Crystal; Space group; System; Theory; Remark; C44 [GPa]; ν (Hill average); Longitudinal sound velocity v_l (polycrystalline) [km s⁻¹]; Shear sound speed (polycrystalline) [km s⁻¹]; Θ_D (elastic) [K]; expt.
tetragonal BaIrPb; P4/nmm; -; PET-MAD-S 1.6 (machine-learned potential); -; 13.99; 0.313; 2.201; 1.148; 123.2; -
HgCdSTe; R3m; -; PET-MAD-S 1.6 (machine-learned potential); -; 12.72; 0.354; 3.169; 1.507; 161.8; -
trigonal LuInPbCl6; P312; -; SevenNet-0 (machine-learned potential); -; 5.58; 0.391; 2.423; 1.024; 106.2; -
Ta3CrW2C3; P3m1; on the lattice of Ta3NbW2C3; MACE-MPA-0 (machine-learned potential); -; 56.29; 0.311; 4.832; 2.532; 355.0; -
tetragonal In2GeTe; I-42d; -; PET-OMat-S (machine-learned potential); -; 25.02; 0.271; 3.369; 1.887; 192.7; -
Nb2Mn3Au; P63/mmc; -; MACE-MPA-0 (machine-learned potential); -; 43.85; 0.367; 4.843; 2.218; 304.7; -
tetragonal CaTiN2; I-42d; -; MACE-MPA-0 (machine-learned potential); doubtful: the cell is unstable against strain in DFT; 57.93; 0.354; 6.467; 3.075; 419.6; -
trigonal Ta3V2CN4; P3m1; -; PET-OMat-S (machine-learned potential); -; 168.3; 0.236; 7.147; 4.201; 639.5; -
tetragonal Pd5AuCd2; I4/mmm; -; SevenNet-l3i5 (machine-learned potential); -; 69.40; 0.372; 3.961; 1.787; 234.5; -
Mo4Nb; I4/m; -; PET-OMat-S (machine-learned potential); -; 79.03; 0.319; 6.097; 3.145; 413.9; Nb0.2Mo0.8 (alloy, bcc, Im-3m): Debye temperature 461 K (calorimetric)
CuInTe2; I-42d; -; optB88-vdW; -; 23.35; 0.322; 3.439; 1.764; 185.4; Poisson's ratio 0.313, longitudinal speed of sound 3.52 km/s (at room temperature, by ultrasonic pulse-echo, on a polycrystal), transverse speed of sound 1.853 km/s (polycrystal, 295 K, ultrasonic pulse-echo), Debye temperature 195 K (chalcopyrite, calorimetric, 0 K value, low-temperature specific heat)
trigonal Cu3In2; P-3m1; -; MACE-MPA-0 (machine-learned potential); -; 28.07; 0.420; 3.498; 1.301; 170.0; -
tetragonal Nb4MoSi3; I4/mcm; -; SevenNet-l3i5 (machine-learned potential); -; 59.55; 0.318; 6.377; 3.294; 436.2; -
In4GeBi2Te; I-42m; on the lattice of In4GeSb2Te; DFT (r2SCAN); -; 24.33; 0.331; 3.333; 1.676; 172.7; -
rhombohedral Mg2BiSbO6; R-3; -; MACE-MPA-0 (machine-learned potential); -; 62.72; 0.289; 6.162; 3.358; 474.3; -
tetragonal Ti4VAl3; I4/mmm; fixed Ti4VGa3 cell; DFT-PBEsol; -; 106.1; 0.331; 6.998; 3.514; 475.9; -